Simulation summary

| crystal | functional | result | experiment |
|---|---|---|---|
| beta-cobalt metal | LAK | elastic modulus C$_{12}$ 154.9 GPa; elastic modulus C$_{44}$ 157.0 GPa; maximum local spin moment 1.994 μB | C12 160 GPa (298 K), C44 92 GPa (298 K); Co (cubic close-packed (fcc), nanocrystalline, Fm-3m): ordered moment 1.8 μB (film, 21.6 nm, for Co, 300 K, SQUID magnetometry) |
| nickel | DFT (PBE) | elastic modulus C$_{12}$ 156.5 GPa; elastic modulus C$_{44}$ 127.7 GPa; maximum local spin moment 0.665 μB; ν$_H$ 0.294; polycrystalline longitudinal elastic wave velocity v$_l$ 5.978 km/s; S-wave velocity of the polycrystalline material 3.228 km/s | C12 147 GPa (fcc, single crystal), C44 125 GPa (fcc), ordered moment 0.6 μB (for Ni, reduced to saturation at 0 K), Poisson's ratio 0.32 (fcc, polycrystal, derived from measured elastic moduli), longitudinal speed of sound 5814 m/s (293 K, unmagnetised, hard), transverse speed of sound 3 km/s (isotropic) |